## tetragonal CsPb₂Br₅ in #140
revTPSS results
C33: 12.2 GPa
C44: 7.1 GPa
C66: 15.4 GPa

## zincblende GaN
r2SCANh results
calculated band gap E_g: 2.93 eV
experiment: band gap = 3.23 eV (zincblende, 298 K)

## spinel-type K₂Hg(CN)₄
revTPSS results
cell volume per atom: 25.1 A^3/atom
experiment: volume = 23.61 Å³/atom (diffraction)

## L21 Co₂TiGa
PBE0 results
spin contribution to the Co magnetic moment: 1.61 Bohr magnetons

## Zn₂PN₃ in #36
r2SCANh results
calculated band gap E_g: 3.99 eV
experiment: band gap = 3.8 eV (powder, 295 K, diffuse reflectance)

## cubic RbBH₄ in #216
HSE06+D3 results
calculated band gap E_g: 7.29 eV

## CsBi4Te6 in C2/m
vdW-DF-cx results
cell volume per atom: 36.3 A^3/atom
experiment: volume = 36.49 Å³/atom (293 K, diffraction)

## α-LiAlSi₂O₆
optB88-vdW results
shear modulus (isotropic average): 79.2 GPa
aggregate Young's modulus: 200 GPa
isotropic Poisson's ratio: 0.262
C11: 216 GPa
C12: 91.5 GPa
C13: 103 GPa
experiment: shear modulus = 72 GPa (spodumene, single crystal, 298 K, isotropic aggregate value), Poisson's ratio = 0.26 (spodumene, isotropic Voigt-Reuss-Hill average from single-crystal elastic constants); LiAlSi2O6 (keatite type, P41212): Young's modulus = 118 GPa (ceramic)